Calculated properties

Compound & Symmetry & System & Method & Atomic volume [Å^3/atom] & observed \\
\hline
SiGe$_3$ & Imm2 & - & LDA & 21.2 & - \\
Y$_3$Bi$_5$O$_4$ & C2 & - & HSEsol & 23.6 & - \\
InHBrI & R3m & - & rVV10 & 24.5 & - \\
MgIr$_3$ & Imm2 & at 3 GPa & r²SCAN & 14.2 & - \\
A15 Ta & - & - & PET-OMAD-S (machine-learned potential) & 18.0 & Ta (P-421m): volume = 18.44 Å³/atom (295 K, diffraction) \\
C16 Zr$_2$Ni & - & +0.75% uniaxial strain along [110] & PET-OMat-S (machine-learned potential) & 18.5 & unstrained Zr2Ni (I4/mcm): volume = 18.32 Å³/atom (diffraction) \\
MgCd4S2Se3 & R3m & -4.5% uniaxial strain along [0001] & GGA-PBEsol & 25.8 & - \\
K$_4$NiSb$_2$S$_8$ & P$\bar{1}$ & - & LDA & 25.7 & - \\